crystal	space group	system	theory	volume [Å³ per atom]	observed
FrK₂I₂Br	Cm	-	r2SCAN	46.8	-
ZrMn2	I4/mmm	-	MS-B86bl	14.2	-
LaInS₂	Amm2	-	mBEEF	24.0	-
ordered NaAgBr₁.₅I₀.₅	C2	-	PBEsol	33.1	-
LiCdAlTe₃	Cm	-	WC	31.0	-
ordered HgS₀.₅Se₀.₅	P4̄m2	-	optPBE-vdW	29.3	-
ordered In₀.₇₅Ga₀.₂₅As₀.₂₅Sb₀.₇₅	Pm	-	r2SCAN	31.9	-
Ta₃Pb	P4/mmm	-	r2SCAN+SOC	19.2	-
CaAgYZn	P4mm	-	PET-OMat-S (machine-learned potential)	24.4	-
GeCu	P63/mmc	-	optB88-vdW	16.2	-
PdPt₅Ag₂	Immm	-	PBEsol	15.2	-
hcp gold	-	-1% uniaxial strain parallel to [112̄0]	r2SCAN+D3(BJ)	17.2	unstrained Au (P63/mmc): volume 17.77 Å³/atom (diffraction)
PtRh	R3̄m	-	PET-OMat-S (machine-learned potential)	14.8	-
Nb2TaMo3	P2/m	-	SevenNet-0 (machine-learned potential)	17.0	-
LaYGaSi	Amm2	-	MACE-MPA-0 (machine-learned potential)	24.8	-
Zn4La	I4/mmm	-	vdW-DF-C09	17.8	Zn4La (Cmcm): volume 20.01 Å³/atom (296 K, diffraction)
cobalt sulfarsenide (CoAsS)	Pmn2₁	-	OFR2	14.5	CoAsS (Pca21): volume 14.51 Å³/atom (diffraction)
ScNbSi	P4/nmm	-	HSE03	18.5	-
BaMgIn2	Fm-3m	-	PET-OMAD-S (machine-learned potential)	28.5	-
NbVW2	P4/mmm	-	PBEsol	15.3	-
Cr₂CP₂	R3̄m	-	HSE06+D3(BJ)	10.2	-
InZrAg	P6₃/mmc	-	r2SCAN	20.4	-
platinum monogermanide (PtGe)	P2₁3	-	PET-OMAD-S (machine-learned potential)	16.0	PtGe (Pnma): volume 16.08 Å³/atom (diffraction)
FeCuC₅N₆O	I4mm	-	SevenNet-l3i5+D3(BJ) (machine-learned potential)	19.9	-